trigonal Hf2TiSiC4 (P3m1), ordering with P3m1 symmetry, 10% of pairs unlike by HSE06 → calculated band gap 1.52 eV
monoclinic Ni4In2SnSb (Pm), using the Cu4In2SnSb cell parameters by HSE06 → calculated band gap 0.00 eV
zircon scandium vanadate, uniaxial [001] strain of -3.6% by r2SCAN → calculated band gap 3.12 eV; vs lab value: unstrained ScVO4 (I41/amd): optical gap = 3.49 eV (77 K, lowest band of the luminescence excitation spectrum)
CdI2-type SiS2 (P-3m1) by HSE12s → calculated band gap 2.23 eV
tetragonal Sc4PdAg3 (P4/mmm) by HSE06 → calculated band gap 0.00 eV
monoclinic Sb4S2TeSeCl4 (Cm) by TASK → calculated band gap 1.90 eV
tetragonal Fe2Ni3Cu (P4/mmm), under biaxial strain of +1.5% in the (110) plane, other dimensions fixed by r2SCAN → calculated band gap 0.00 eV
NaCuHgSiS4 (I-4), on the lattice of CuAgHgSiS4 by mBEEF → calculated band gap 0.97 eV
monoclinic LiCdInTe2Se (Cm) by HSE06 → calculated band gap 1.98 eV
Mg5S3Se2 (Immm) by HSE06 → calculated band gap 2.89 eV
orthorhombic copper zinc germanium selenide (Aem2) by sX-LDA → calculated band gap 0.88 eV; vs lab value: Cu2ZnGeSe4 (phase not stated): band gap = 1.6 eV (direct)
cubic Cr2Ru (Fd-3m), P = 4.5 GPa by GAM → calculated band gap 0.00 eV
Ag2HgSnSSe3 (Cm) by rev-vdW-DF2 → calculated band gap 0.00 eV
trigonal ScAgSe2 (P3m1), using the ScAgS2 cell parameters by DD-RSH-CAM+SOC → calculated band gap 1.78 eV
cubic Pt7Pb (Fm-3m), using the Pt7Ge cell parameters by SCAN → calculated band gap 0.00 eV
orthorhombic HfFe3PtNi (Pmm2), P = 2.5 GPa by optB88-vdW → calculated band gap 0.00 eV
orthorhombic MgIn2SiSn2 (Ibam) by HSE06 → calculated band gap 0.00 eV
Cu5Zn2Ga (I4/mmm) by v2-sregTM → calculated band gap 0.00 eV
LiC2Se2 (C2/m) by HSE06 → calculated band gap 1.25 eV
triclinic SbI5 (P-1), P = 6 GPa by LDA → calculated band gap 0.00 eV
orthorhombic Hf3Ir4Si4 (Immm) by r2SCAN → calculated band gap 0.00 eV
monoclinic Hf2InTe4 (P2/m), uniaxially strained by +3% along [010], zero transverse strain by r2SCAN → calculated band gap 0.00 eV
tetragonal Na2LiSbS4 (I-4) by r2SCAN (remark: doubtful: it relaxed to a cell whose proportions differ from the given one's by over 8%) → calculated band gap 2.81 eV
NiCo3Si8 (Cmmm) by r2SCAN → calculated band gap 0.00 eV